Gd3Rb2TlS6 (C2/m, monoclinic) was studied in r2SCAN, where its incompressibility equals 46 GPa.
Within PET-OMat-S+D3(BJ) (machine-learned potential), BeInAlTeSe3 (P1, triclinic) (1.5 GPa) is found to have a volume of 24.4 Å^3/atom.
Within LDA, CoAl7 (Fm-3m, cubic) (at the lattice parameters of CoPd7) is found to have a net magnetic moment μ of 0.00 μB per atom.
ordered AlP0.6As0.4 (Imm2, orthorhombic) was studied in LDA, where its directionally averaged hole effective mass (harmonic mean) equals 0.328 m₀.
CaMn2As2 (P-3m1, trigonal) ((0001) biaxial strain, ε∥ = +3%, ε⊥ = 0) was studied in r2SCAN (remark: not the ground state), where its lowest ω_opt(Γ) (< 0 if imaginary) equals 87.25 cm⁻¹.
orthorhombic tridymite (SiO2) (C222_1, orthorhombic) ((100) biaxial strain, ε∥ = +2%, ε⊥ = 0) was studied in GLLB-SC, where its theoretical direct gap Eg,dir equals 10.01 eV. Experiment gives unstrained SiO2 (P42/mnm) an optical gap of 8.75 eV (single crystal, 290 K, optical absorption threshold).
beta-Be3N2 was studied in PBEsol+D3(BJ), where its formation enthalpy equals -1.13 eV atom⁻¹. In the lab, it shows a formation enthalpy of -136.5 kcal/mol (β, hexagonal, 298 K).
Within PBEsol+DMFT, GdCo2Si2 (P4/mmm, tetragonal) (at the lattice parameters of GdIr2Si2) is found to have a largest long-lived d-shell local moment in the paramagnetic state of 0.291 μB, a largest instantaneous d-electron local moment of 1.419 μB and a ratio of the quasiparticle effective mass to the band mass of 1.472.
Within PBEsol, YCoGa2 (Cmcm, orthorhombic) is found to have a formation enthalpy of -0.58 eV atom⁻¹.
Sr2BN2H (R-3m, rhombohedral) (at the lattice parameters of Ba2BN2H) was studied in HSE06, where its average nearest-neighbor distance equals 2.074 Å and its ⟨d⟩ from the Sr site to its 3 NNs equals 2.608 Å.
Within r2SCAN+SOC, NaRhF6 (R-3, rhombohedral) is found to have a net magnetic moment μ of 0.25 μB per atom.
Within r2SCAN, LiBa2AgBr6 (R3, rhombohedral) is found to have an electron effective mass m* of 0.37 m₀.
SrLaGe4 (I-4m2, tetragonal) was studied in PBEsol, where its ρ0λ along c equals 20.29 10⁻¹⁶ Ω m².
Within PBEsol, Al3As2Sb (P6_3mc, hexagonal) (remark: doubtful) is found to have an average high-frequency dielectric constant of 10.45, a κl,avg (300 K) of 27.38 W/(m K), a κph(300 K) perpendicular to the c axis of 32.08 W/(m K), a c-axis lattice thermal conductivity at 300 K of 17.98 W/(m K), a mean phonon thermal conductivity κph at 300 K, excluding phonon-isotope scattering of 27.66 W/(m K) and an isotropically averaged refractive index n(λ → ∞) of 3.232.
Within SOGGA, Ti2Pd3 (C2/m) is found to have a near-Fermi-level density of states (DOS, window half-width ≈ 0.2 eV) of 1.010 states/eV per atom.
Mg4AgCu (I422, tetragonal) was studied in BLYP, where its near-Fermi-level density of states (DOS, window half-width ≈ 0.2 eV) equals 0.366 states/eV per atom.